Calculated properties

Calculations on HfN2Zr [P3m1] with revPBE yield a volume of 12.1 Å³ per atom.
With DFT-HSE06, we obtain for α-OPb [P4/nmm] a calculated band gap of 1.99 eV. Experiment gives it a band gap of 1.9 eV (tetragonal alpha-OPb, optical measurement).
With PET-MAD-S 1.6 (machine-learned potential), we obtain for pyrite FeS2 a longitudinal speed of sound in a polycrystal of 7.962 km/s, a transverse speed of sound in a polycrystal of 4.948 km/s and an elastic Debye temperature of 688.4 K. When it is measured, the longitudinal speed of sound is 8.4 km/s (pyrite), the transverse speed of sound is 5.45 km/s (pyrite) and the Debye temperature is 620 K (calorimetric).
Calculations on HfO6Pb2Zr [I4/m] with SevenNet-0 (machine-learned potential) (remark: without LO-TO splitting) yield a highest zone-center phonon frequency of 767 cm⁻¹.
With DFT-PBEsol, we obtain for CaC2-type C2Y a lowest optical phonon at the zone centre (negative if imaginary) of 339.5 cm⁻¹.
Calculations on C5Mo2NbV2 [I4/mmm] with PET-MAD-S 1.6 (machine-learned potential) yield a formation energy of -0.31 eV per atom.
With HSE06@PBE, we obtain for GeO4Sn [Cc] (on the lattice of SnSiO4) a calculated smallest direct gap of 4.576 eV.
With r²SCAN+D3(BJ), we obtain for GeLi3 [Fm-3m] a density of states within about 0.2 eV of the Fermi level of 0.312 states/eV per atom, a mean Fermi velocity of 7.930 10⁵ m/s, a shear modulus (Hill average) of 27.33 GPa, a Young's modulus (Hill average) of 65.60 GPa, an elastic constant C11 of 51.27 GPa and an elastic constant C12 of 29.01 GPa.
With DFT-PBE, we obtain for GaTi2 [P6_3/mmc] a density of states within about 0.2 eV of the Fermi level of 1.235 states/eV per atom, a Drude plasma energy (mean over directions) of 3.479 eV, a Drude plasma energy (in the basal plane) of 2.718 eV, a Drude plasma energy (along c) of 4.641 eV, a resistivity times mean free path, ρλ (mean over directions) of 10.42 10⁻¹⁶ Ω m² and a resistivity times mean free path, ρλ (in the basal plane) of 15.23 10⁻¹⁶ Ω m².
With DFT (LDA), we obtain for O4SiTi [P-3m1] (at 8 GPa) a hole mass (harmonic mean over directions) of 1.028 m_e.
Calculations on Ca2HfO6Zr [Fm-3m] (on the lattice of Sr2HfZrO6) with HSE06@PBE yield a calculated smallest direct gap of 5.315 eV.
With PBE+D3(BJ), we obtain for S4VW [P-6m2] (+1% biaxial strain in the (0001) plane) a net magnetic moment of 0.13 μB per atom.
Calculations on LiNbO3-type MgO3Si with GW (G0W0 from PBE) yield a calculated smallest direct gap of 7.802 eV. Experiment gives MgO3Si (enstatite, Pbca) a band gap of 8.8 eV (300 K, normal-incidence specular reflectance).
With DFT-PBEsol, we obtain for Ag5In3O4 [C2/m] a shortest distance from O to its first shell of neighbours of 2.079 Å and a longest distance from O to its first shell of neighbours of 2.255 Å.
Calculations on CuAu-ordered AsGa2Sb with DFT (LDA) yield a formation energy of -0.20 eV per atom.
Calculations on B2 AlPt [Pm-3m] with PET-OMat-S (machine-learned potential) yield a formation energy of -0.94 eV per atom. In experiments on AlPt (P213), the formation enthalpy is -199.9 kJ/mol (quoted from the de Boer and Pretorius compilations).
Calculations on BaHfMgO6Zr [Pmmm] with DFT-r2SCAN (remark: doubtful) yield a hole mass (harmonic mean over directions) of 1.372 m_e.
Calculations on MnMoSi2 [P21] with DFT-PBE yield a net magnetic moment of 0.42 μB per atom.
Calculations on 2H delafossite AlCuO2 (-3% uniaxial strain along [0001]) with DFT-PBEsol (remark: doubtful) yield a mean transverse strain of 0.909 %.
Calculations on CrCuS2 [P-3m1] with DFT-PBEsol (remark: doubtful: it includes the strain energy of another functional's geometry) yield a formation energy of -0.48 eV per atom.
Calculations on a sheet of BiSbSe3 with PBE+D3(BJ) yield an electron affinity of 4.96 eV.
With DFT-PBEsol, we obtain for B2 MnPd [Pm-3m] (remark: doubtful: the cells may differ in a second way, such as a distortion that only some of them made, so their differences needn't come from the stated change) a largest spin moment on one atom of 3.774 μB. In experiments on MnPd (P4/mmm), the ordered moment is 4.4 μB (for Mn, neutron diffraction).
With DFT-PBEsol, we obtain for beta-BFe [Pnma] (no spin) a lattice constant a of 5.149 Å, a lattice constant b of 3.092 Å, a lattice constant c of 3.872 Å, a density of 7.184 g/cm³ and a mean distance to the nearest neighbour of 1.961 Å. As measured, BFe (Pnma) has a = 5.505 Å (powder XRD, on the paper's own axes) and a density of 6.75 g/cm³.
With DFT-PBE, we obtain for wurtzite SZn [P6_3mc] a bulk modulus of 69 GPa. Measurements on it find a bulk modulus of 76.4 GPa (single crystal).